First-principles data

Crystal	Symmetry	System	Theory	Remark	Volume [Å³/atom]	experimental value
ordered Si<sub>0.4</sub>Ge<sub>0.6</sub>	R3m	at a pressure of 3 GPa	GFN1-xTB (tight binding)	-	22.6	-
Gd<sub>3</sub>SbO<sub>3</sub>	C2/m	at a pressure of 20 GPa	r²SCAN	not the ground state	16.3	Gd3SbO3 (C2/m) at ambient pressure: volume 19.30 Å³/atom (293 K, diffraction)